Crystal	Symmetry	measured	Method	Remark	Volume per atom [Å³ per atom]
B1 LaTe	-	volume = 33.11 Å³/atom (diffraction)	rev-vdW-DF2	-	33
CrBr3	R-3	volume = 25.74 Å³/atom (diffraction)	rev-vdW-DF2	-	26
C15 PrPt2	-	volume = 19.09 Å³/atom (diffraction)	LAK	-	21
beta-PbO2	-	volume = 13.87 Å³/atom (diffraction)	revPBE	-	15
YCo3B2	P6/mmm	volume = 11.18 Å³/atom (diffraction)	r2SCAN+D4	-	11
L12 ScAl3	Pm-3m	-	r2SCAN+rVV10	-	17
Th3N4	R-3m	volume = 16.96 Å³/atom (diffraction)	optB86b-vdW	-	17
1T-TiS2	P-3m1	volume = 18.96 Å³/atom (diffraction)	BEEF-vdW	-	21
YbAgGe	P-62m	volume = 19.81 Å³/atom (diffraction)	r2SCAN+rVV10	-	20
antifluorite Mg2Ge	Fm-3m	-	PET-OMat (a learned potential that was trained on PBE), at its own relaxed structure and not DFT's	-	22
Tl6SeI4	P4/mnc	volume = 37.04 Å³/atom (diffraction)	LAK	-	42
YTe3	Cmcm	-	RPBE	it relaxed far from the starting structure	37
Sn4As3	R-3m	volume = 24.76 Å³/atom (diffraction)	BLYP	-	29
eta′-Cu6Sn5	-	volume = 17.78 Å³/atom (diffraction)	r2SCAN+rVV10	-	17
La3Ni	Pnma	-	r2SCANh	-	31
Dy2O3	Ia-3	volume = 15.01 Å³/atom (diffraction)	MS2	-	15